[r²SCAN+rVV10] SnGe7Se8 (Cm): cell volume per atom = 24.2 A^3/atom
[GFN1-xTB (tight binding)] 4H-SiC (P6₃mc), at 15 gigapascals: cell volume per atom = 10.6 A^3/atom; vs expt.: SiC (R3m) at ambient pressure: volume = 10.33 Å³/atom (diffraction)
[PBEsol] Sr2HfZrO6 (P4/mmm), at 5 GPa: cell volume per atom = 13.6 A^3/atom
[PBEsol] monoclinic PbSi₃C₂Ge₂ (Cm): cell volume per atom = 18.0 A^3/atom
[PET-OMAD-S (machine-learned potential)] hexagonal Ta₅NbN₆ (P6̄): cell volume per atom = 11.3 A^3/atom
[r2SCAN] tetragonal ordered W₀.₅Mo₀.₅Se₃ (P4/mmm): cell volume per atom = 29.7 A^3/atom
[PBEsol] lonsdaleite (C) (P63/mmc), at 6 GPa: cell volume per atom = 5.6 A^3/atom; vs expt.: C (P63/mmc) at ambient pressure: volume = 5.56 Å³/atom (diffraction)
[PET-MAD-S 1.6 (machine-learned potential)] B1 MgO, +1.5% axial strain in the [111] direction: cell volume per atom = 9.4 A^3/atom; vs expt.: unstrained MgO (Fm-3m): volume = 9.34 Å³/atom (296 K, diffraction)
[PBE] CdFeCr4S8 (F-43m) (remark: not the ground state): cell volume per atom = 18.9 A^3/atom
[PBE+D3(BJ)] trigonal Zn₂Ga₂S₅ (P3̄m1): cell volume per atom = 17.4 A^3/atom
[r2SCAN] monoclinic CoPt₄Pd₃Si₈ (Pm), +3.6% axial strain in the [100] direction: cell volume per atom = 14.7 A^3/atom
[PBE+D3(BJ)] trigonal TaSnSe₄ (P3̄m1), +3% isotropic strain within the (0001) plane: cell volume per atom = 24.3 A^3/atom
[LDA] orthorhombic WAl (Cmmm): cell volume per atom = 14.8 A^3/atom
[PET-MAD-S 1.6 (machine-learned potential)] rocksalt SnSb: cell volume per atom = 28.7 A^3/atom; vs expt.: volume = 28.79 Å³/atom (diffraction)
[PBE] trigonal ordered Cd₀.₅Zn₀.₅Te (P3m1), +1% isotropic strain within the (0001) plane: cell volume per atom = 33.0 A^3/atom
[optB88-vdW] HfSiO4 (Cmmm): cell volume per atom = 10.2 A^3/atom; vs expt.: HfSiO4 (I41/amd): volume = 10.73 Å³/atom (diffraction)
[PBE+D3] In2SeS (R3m), at 6 GPa: cell volume per atom = 24.6 A^3/atom
[PBE] TiTaSi4 (P21/m): cell volume per atom = 14.8 A^3/atom
[PBEsol] RuCoB2 (P21/m): cell volume per atom = 8.6 A^3/atom
[GFN1-xTB (tight binding)] gamma-CuBr (F-43m), +0.8% uniaxial strain along [110]: cell volume per atom = 24.5 A^3/atom; vs expt.: unstrained CuBr (F-43m): volume = 23.09 Å³/atom (diffraction)
[LAK] orthorhombic NbZr₂O₆ (Immm): cell volume per atom = 11.2 A^3/atom
[r2SCAN] cubic SnO₂ (Pa3̄): cell volume per atom = 11.0 A^3/atom; vs expt.: SnO2 (P42/mnm): volume = 11.91 Å³/atom (diffraction)
[Vashishta (force field)] wurtzite InP (P63mc), at 1 GPa: cell volume per atom = 25.5 A^3/atom; vs expt.: InP (F-43m) at ambient pressure: volume = 25.41 Å³/atom (diffraction)
[PBE] hexagonal Ti₂Cr₃Si (P6₃/mmc): cell volume per atom = 13.4 A^3/atom